Computed values

- NaRbS (#216): r2SCAN lowest optical phonon at the zone centre (negative if imaginary) 103.7 cm⁻¹
- BaGeMn (#129), at 1 GPa: r2SCAN (remark: doubtful: it relaxed to a cell whose proportions differ from the given one's by over 8%) lowest optical phonon at the zone centre (negative if imaginary) 63.41 cm⁻¹
- spinel Ga2O4Zn, uniaxial strain ∥ [111]: -1%: r2SCAN lowest optical phonon at the zone centre (negative if imaginary) 132.3 cm⁻¹, mean electronic relative permittivity 3.837, long-wavelength refractive index (mean over directions) 1.959, birefringence (extraordinary less ordinary index) -0.009 [measured: unstrained Ga2O4Zn (Fd-3m): electronic permittivity 3.78 (single crystal, infrared ellipsometry); unstrained Ga2O4Zn (spinel, Fd-3m): refractive index 1.936 (single crystal, at 800 nm, ellipsometry)]
- ZrRuCoSi2 (I-4m2): SevenNet-0 (machine-learned potential) lowest optical phonon at the zone centre (negative if imaginary) 122.8 cm⁻¹
- Al2CO (#122): MACE-MPA-0 (machine-learned potential) lowest optical phonon at the zone centre (negative if imaginary) 245.9 cm⁻¹
- F6LiRu (#149), under biaxial strain of +1.2% in the (0001) plane: SevenNet-l3i5+D3(BJ) (machine-learned potential) lowest optical phonon at the zone centre (negative if imaginary) 109.6 cm⁻¹
- Ge2Y (#139): HSE06 lowest optical phonon at the zone centre (negative if imaginary) 108.4 cm⁻¹
- BiIn2SbSe4 (#10): PET-OMAD-S (machine-learned potential) lowest optical phonon at the zone centre (negative if imaginary) 41.01 cm⁻¹
- FeHf2LiO6 (#146): HSE06 lowest optical phonon at the zone centre (negative if imaginary) 123.6 cm⁻¹
- N2TeZr2 (#194), under biaxial strain of +2% in the (0001) plane: HSE06 lowest optical phonon at the zone centre (negative if imaginary) 69.20 cm⁻¹
- Cl2Fe2OS2Sr2 (#139): MACE-MPA-0 (machine-learned potential) lowest optical phonon at the zone centre (negative if imaginary) -64.79 cm⁻¹
- As3BiCd2Si2 (#5): PBEsol lowest optical phonon at the zone centre (negative if imaginary) 33.12 cm⁻¹
- CrFe4Pd (#216): HSE06 lowest optical phonon at the zone centre (negative if imaginary) -253.9 cm⁻¹
- LaLuTa2O8 (C2): HSE06 lowest optical phonon at the zone centre (negative if imaginary) 96.18 cm⁻¹
- ZnZrIrNi (F-43m), on the lattice of MgZrIrNi: r2SCAN lowest optical phonon at the zone centre (negative if imaginary) 117.5 cm⁻¹
- BiIn2P (#160), fixed In2PSb cell: N12 lowest optical phonon at the zone centre (negative if imaginary) 12.14 cm⁻¹